Computed values

Q: What does MS-PBEl give for Ca2SSb2Sr2 (I4/mmm) (+6.75% shear strain between [001] and [110])?
A: The calculated energy band gap is 1.08 eV.

Q: What does M08-SO give for Cd2S4TeZn3 (R3m)?
A: The calculated energy band gap is 2.09 eV.

Q: What does TM give for P3SSc4 (Cmmm) (-0.8% biaxial strain in the (100) plane)?
A: The calculated energy band gap is 0.00 eV.

Q: What does HSE06 hybrid DFT give for C3MoTaTi (P3m1)?
A: The calculated energy band gap is 0.00 eV.

Q: What does HSE06 hybrid DFT give for γ-CsPbI3 (Pnma) (+1.5% biaxial strain in the (001) plane)?
A: The calculated energy band gap is 3.20 eV.

In the lab, Xe (solid) at ambient pressure shows a band gap of 9.3 eV (at normal density).
Task: estimate the DD-RSH-CAM result for Xe (P63/mmc) (at 4 GPa).
Answer: calculated energy band gap 9.46 eV

Q: What does DFT (PBEsol) give for NiPd2Fe (P4/mmm) (+2% biaxial strain in the (001) plane, other dimensions held)?
A: The calculated energy band gap is 0.00 eV.

Experimentally, Br2Mn (P-3m1) has a band gap of 5.1 eV (film, 2 layers, 1.7 K, scanning tunnelling spectroscopy).
Task: estimate the PBE0-1/3 result for Br2Mn (C2/m).
Answer: calculated energy band gap 6.09 eV

Task: estimate the r²SCANh result for As2Bi4Se3 (P-3m1) (+1.5% uniaxial strain along [1-100]).
Answer: calculated energy band gap 0.87 eV

Q: What does HSE06 hybrid DFT give for BeCuHgSe3 (Imm2) (on the lattice of BeHgCuS3)?
A: The calculated energy band gap is 0.00 eV.

Task: estimate the evGW0@r²SCAN result for F6Mo (Pnma) (+0.75% uniaxial strain along [001]).
Answer: calculated energy band gap 8.20 eV

Q: What does HSE06+D3 give for C7H3ClN2O2 (P-1) (+1.5% biaxial strain in the (001) plane)?
A: The calculated energy band gap is 3.87 eV.

Q: What does evGW@r²SCAN give for F8Ga2Ti (C2/m)?
A: The calculated energy band gap is 6.89 eV.

Task: estimate the r²SCAN+rVV10 result for Al2LaO6Sc (P4/mmm) (at 6 GPa).
Answer: calculated energy band gap 2.43 eV

Q: What does r2SCAN meta-GGA give for AgHgKS2 (C2/m) (+1.5% biaxial strain in the (010) plane)?
A: The calculated energy band gap is 0.64 eV.

Task: estimate the rMS-RPBEl result for V2IrNi2Si4 (P3m1) (+1% uniaxial strain along [0001]).
Answer: calculated energy band gap 0.00 eV

Q: What does HSE06 hybrid DFT give for Sc4N2Se3 (C2/m)?
A: The calculated energy band gap is 2.29 eV.

Q: What does HSE06 hybrid DFT give for C2NSi3W6 (P2) (-0.5% biaxial strain in the (001) plane)?
A: The calculated energy band gap is 0.00 eV.

Q: What does HSE06 hybrid DFT give for GeSn3Te4 (P2/c)?
A: The calculated energy band gap is 0.21 eV.

Task: estimate the HSE06 hybrid DFT result for ZrPtSn2S8 (C2/m).
Answer: calculated energy band gap 1.59 eV

Q: What does DFT-LDA give for GeHfO3 (Pm-3m) (at 12 GPa)?
A: The calculated energy band gap is 1.59 eV.

Q: What does HSE06 hybrid DFT give for Sc3YSe3S3 (R3)?
A: The calculated energy band gap is 2.45 eV.

Task: estimate the HSE06 hybrid DFT result for Sc4CSeS2 (P-1) (+1.2% biaxial strain in the (001) plane).
Answer: calculated energy band gap 0.00 eV

Task: estimate the HSE06 hybrid DFT result for CrSi2-type Al2W.
Answer: calculated energy band gap 0.00 eV

Q: What does TM give for Cl6In2KY (R3) (R3 order with 60% unlike pairs) (remark: doubtful: a label or description may not fit the structure that was computed)?
A: The calculated energy band gap is 3.31 eV.

Task: estimate the HSE06 hybrid DFT result for α-Mg2V2O7 (P21/c) (-1% uniaxial strain along [010]).
Answer: calculated energy band gap 4.92 eV

Measurements on CdIn2S4 (Fd-3m) find a band gap of 2.35 eV (single crystal, room-temperature optical absorption).
Task: estimate the HSE06+D3(BJ) result for CdIn2S4 (R3m).
Answer: calculated energy band gap 0.43 eV

Q: What does HSE06 hybrid DFT give for NiRh6V5 (Immm)?
A: The calculated energy band gap is 0.00 eV.

Experimentally, unstrained FeSi (B20 (ε), P213) has a band gap of 0.05 eV.
Task: estimate the PBEsol+DMFT result for ε-FeSi (-1.5% uniaxial strain along [110]).
Answer: calculated energy band gap 0.00 eV

Task: estimate the HSE06 hybrid DFT result for Au2CdSe4Si (I-42m).
Answer: calculated energy band gap 0.40 eV

Task: estimate the HSE12 result for NiPdPt2Te8 (P-1).
Answer: calculated energy band gap 0.00 eV

Task: estimate the TASK result for C14H10N4 (P-1).
Answer: calculated energy band gap 2.67 eV